- UIn₃Y₃Se₈ (space group R3̄m, No. 166): r2SCAN+rVV10 electron density of states mass 7.9 m_e, effective density of conduction states at 300 K 5.6e+20 per cm³, distance to the next conduction band of its spin 0.09 eV, hole mass 0.33 m_e, hole density of states mass 0.37 m_e, effective density of valence states at 300 K 5.7e+18 per cm³
- ZrK₂I₆ (space group R3̄, No. 148): r2SCAN+rVV10 electron mass (in the ab plane) 2.0 m_e, electron mass (along c) 1.8 m_e
- ULiKSe₃ (space group P2₁/m, No. 11): r2SCAN+rVV10 magnetic moment 0.33 μB per atom
- Fe₂NaO₃ (space group P2₁/m, No. 11): HSE06 calculated band gap 1.20 eV
- Ga₃Co₄Nb (space group R3̄m, No. 166): r2SCAN nearest neighbours (Co–Ga) 2.49 Å, nearest neighbours (Nb–Co) 2.52 Å
- TlCrSnCl6 (space group P312): r2SCAN+U+rVV10 shifted to the HSE06 gap refractive index at long wavelengths 1.99, electronic permittivity 3.98, refractive index at 589 nm 2.09, birefringence at long wavelengths 0.062, birefringence at 589 nm 0.072, onset of direct absorption at 1 per μm 2.60 eV
- Mg4In15Ga (space group P4/mmm): r2SCAN formation energy -0.04 eV per atom
- hexagonal Na₃P: r2SCAN shifted to the HSE06 gap calculated onset above band gap 0.05 eV, onset of direct absorption at 10 per μm 2.49 eV, direct absorption at 589 nm 7.6 per μm, efficiency of an ideal solar cell 0.5 μm thick by direct absorption 30.6 %
- ordered Ga₀.₅Al₀.₅N (space group Pmc2₁, No. 26): r2SCAN + spin-orbit coupling valence spin splitting 7 meV, valence spin splitting coefficient α 0.21 eV Å, conduction spin splitting 0.00 meV
- CrSc₂Rb₃S₆ (space group C2/m, No. 12): r2SCAN magnetic moment 0.25 μB per atom
- taaffeite (Al₈BeMg₃O₁₆): r2SCAN volume 9.1 Å³ per atom; vs expt.: volume = 9.17 Å³/atom (diffraction)
- AuCeRbS₃ (space group Cmcm, No. 63): r2SCAN+rVV10 field gradient Vzz (Rb) 2.30 ×10²¹ V/m², field gradient's asymmetry (Rb) 0.76, quadrupole coupling size (Rb) 7.43 MHz, highest NQR line (Rb) 4.05 MHz, field gradient Vzz (Ce) 8.48 ×10²¹ V/m², field gradient's asymmetry (Ce) 0.14
- InRu₂Y₆ (space group Immm, No. 71): r2SCAN mean Bader basin volume (Y) 20.8 Å³, mean Bader basin volume (Ru) 33.6 Å³, mean Bader basin volume (In) 43.8 Å³
- BaMnSb2 (space group I4/mmm): r2SCAN+rVV10 sizes of spin moments (with spin-orbit coupling, Mn) 4.16 μB
- Sn₆NiDy₂ (space group Cmmm, No. 65): r2SCAN (remark: 4f levels left out) calculated band gap 0.00 eV
- AgSeH (space group Aem2): r2SCAN+rVV10 electron effective mass 0.37 electron masses
- Rb₄GeO₄ (space group P2₁/c, No. 14): r2SCAN elastic constant (C46) 0.1 GPa
- PdZn₂O₄ (space group Imma, No. 74): r2SCAN mean Bader basin volume (Zn) 9.7 Å³, mean Bader basin volume (Pd) 10.8 Å³, mean Bader basin volume (O) 11.6 Å³
- Ga₄ZnSr₅ (space group P4/mmm, No. 123): r2SCAN electrons per atom (filled shells, Zn 3d) 10, band centre from the Fermi level (filled shells, Zn 3d) -7.18 eV, electrons per atom (filled shells, Ga 4s) 1.7, band centre from the Fermi level (filled shells, Ga 4s) -5.71 eV, electrons per atom (filled shells, Ga 4p) 2.7, band centre from the Fermi level (filled shells, Ga 4p) -1.13 eV
- CdLiFrS₂ (space group I4̄m2, No. 119): r2SCAN+rVV10 calculated least direct gap 2.48 eV, calculated band gap with spin-orbit coupling 2.44 eV, calculated least direct gap with spin-orbit coupling 2.44 eV
- banalsite (Al₄BaNa₂Si₄O₁₆) (space group Iba2, No. 45): r2SCAN electrons per atom (filled shells, Ba 5p) 5.9, band centre from the valence band top (filled shells, Ba 5p) -9.70 eV, electrons per atom (filled shells, Al 3p) 0.7, band centre from the valence band top (filled shells, Al 3p) -3.33 eV, electrons per atom (filled shells, Si 3p) 0.9, band centre from the valence band top (filled shells, Si 3p) -3.78 eV
- Cu₂La₂As₃O (space group P2₁/m, No. 11): r2SCAN electrons per atom (filled shells, La 5d) 1.7, band centre from the Fermi level (filled shells, La 5d) -3.07 eV, electrons per atom (filled shells, La 4f) 0.2, band centre from the Fermi level (filled shells, La 4f) -2.28 eV, electrons per atom (filled shells, Cu 3d) 9.7, band centre from the Fermi level (filled shells, Cu 3d) -2.92 eV
- Mn₃CoN₄ (space group I4̄2m, No. 121): r2SCAN mean interband ε2 from 800 to 2500 nm 29
- PuSrO₄ (space group C2/m, No. 12): r2SCAN electron effective mass 6.20 electron masses
- PuBa₂TlF₈ (space group I4̄m2, No. 119): r2SCAN+U energy above hull 21 meV/atom, density 6.45 g/cm³
- Sn₃Zn₅Sr₂ (space group Ibam, No. 72): r2SCAN field gradient Vzz (Sr) 2.18 ×10²¹ V/m², field gradient's asymmetry (Sr) 0.07, quadrupole coupling size (Sr) 16.1 MHz, highest NQR line (Sr) 2.68 MHz
- SnPbTe₂ (space group P4/mmm, No. 123): r2SCAN+rVV10 bulk modulus 46 GPa
- double perovskite TiNiLa₂O₆: r2SCAN+U electrons per atom (filled shells, La 5d) 1.1, band centre from the valence band top (filled shells, La 5d) -2.84 eV, electrons per atom (filled shells, La 4f) 0.2, band centre from the valence band top (filled shells, La 4f) -1.84 eV, electrons per atom (filled shells, Ni 3d) 8.2, band centre from the valence band top (filled shells, Ni 3d) -2.41 eV
- FeWP (space group P2₁/m, No. 11): r2SCAN resistivity times mean free path along worst axis 34.5 ×10⁻¹⁶ Ω m², spin polarisation of current 1 %
- BiInSc₆ (space group P4/mmm, No. 123): r2SCAN (remark: metallic, and in good metals electrons carry most of the heat) bulk over shear modulus 1.68, longitudinal sound speed 4.70 km/s, transverse sound speed 2.71 km/s, mean sound speed 3.01 km/s, Debye temperature 312 K, minimum lattice thermal conductivity 0.68 W/(m K)
- ZrScY₂P₄ (space group P2/m, No. 10): r2SCAN elastic constant (C44) 89.8 GPa, elastic constant (C55) 89.6 GPa, elastic constant (C66) 72.7 GPa, elastic constant (C15) -22.9 GPa, elastic constant (C25) 22.6 GPa, elastic constant (C35) -0.6 GPa
- ZrCu₂NaCl₈ (space group P1̄, No. 2): r2SCAN+rVV10 formation energy -1.55 eV per atom